First-principles data

Q: What does DFT-PBE give for TiHfPb₂O₆ (space group P4/mmm)?
A: The calculated band gap Eg is 2.3 eV.

Task: estimate the DFT-r2SCAN result for a sheet of AlCrO₂Cl₂ (space group Pmm2) (2-layer-thick film).
Answer: calculated band gap Eg 1.7 eV

As measured, bulk CeO2 (fluorite, Fm-3m) has a band gap of 3.23 eV (diffuse reflectance).
Q: What does DFT-PBE give for the (111) surface of ceria (CeO2) (space group Fm-3m) (6.3 Å film)?
A: The calculated band gap Eg is 1.8 eV.

Task: estimate the PW91 result for Pb₂Ru(1 0 0) (space group P4₂/mnm) (13.5 Å thick film).
Answer: calculated band gap Eg 0.0 eV